AuBr (P42/ncm): calculated and measured properties

Formation energy. Calculations give -0.065 eV/atom with rev-vdW-DF2, -0.106 eV/atom with r2SCAN+rVV10, -0.167 eV/atom with r²SCAN, -0.179 eV/atom with PBE+D3(BJ), -0.129 eV/atom with r2SCAN+D4, -0.035 eV/atom with HSE06+D3, -0.143 eV/atom with HSEsol and -0.027 eV/atom with vdW-DF-cx. Experiment gives -14 kJ/mol, or -0.07255 eV/atom (formation enthalpy, powder, 298.15 K, evaluated thermochemical table).

Volume. Calculations give 27.33 Å³/atom with PET-MAD-S 1.6+D3(BJ) (machine-learned potential), 26.87 Å³/atom with HSE06+D3, 27.09 Å³/atom with vdW-DF-cx, 25.06 Å³/atom with LDA, 27.29 Å³/atom with PBE+D3(BJ), 27.15 Å³/atom with PBE+D3, 29.13 Å³/atom with HSEsol, 27.9 Å³/atom with r2SCAN+D4, 29.3 Å³/atom with r²SCAN, 27.34 Å³/atom with PBE+D4, 27.48 Å³/atom with r2SCAN+D3(BJ), 27.21 Å³/atom with r2SCAN+rVV10, 27.45 Å³/atom with MACE-MPA-0+D3(BJ) (machine-learned potential) and 28.1 Å³/atom with optB88-vdW. In the lab it is 28.02 Å³/atom (diffraction).

Lattice constant a. Calculations give 4.205 Å with PBE+D3(BJ), 4.196 Å with r2SCAN+D3(BJ) and 4.177 Å with rev-vdW-DF2. In the lab it is 4.296 Å (diffraction).